- rhombohedral selenium (space group R-3), at 1.5 GPa: HSE06+D3 theoretical direct band gap 2.276 eV; vs expt.: Se (P3221) at ambient pressure: smallest direct gap = 1.95 eV (at an unstated temperature)
- In2Pb2Po2S3 (space group P-3m1), +1.6% biaxial strain in the (0001) plane: BEEF-vdW atomic volume 31 A^3/atom
- As2Ge4K4PSb (space group Cm): LAK (remark: doubtful: it includes the strain energy of another functional's geometry) enthalpy of formation -0.3 eV per atom
- Cd8SeTe7 (space group R3m): Stillinger-Weber (force field) elastic stiffness constant C44 19.10 GPa, VRH Poisson's ratio 0.294, polycrystalline longitudinal elastic wave velocity vl 3.499 km s⁻¹, polycrystalline shear wave velocity 1.889 km s⁻¹, Debye temperature from elastic constants 195.4 K
- Al3Li7 (space group C2/m): DFT (PBEsol) (remark: doubtful) D(E) averaged from about 0.2 eV below to about 0.2 eV above EF 0.280 states/eV per atom
- Hg9Li (space group Pmmm), on the lattice of Ag9Li: DFT (PBEsol) (remark: doubtful) D(E) averaged from about 0.2 eV below to about 0.2 eV above EF 0.302 states/eV per atom
- NbRe4W2 (space group I4mm): DFT (PBEsol) enthalpy of formation 0.1 eV per atom
- tantalum arsenide (space group Fm-3m): optB88-vdW theoretical band gap Eg 0.0 eV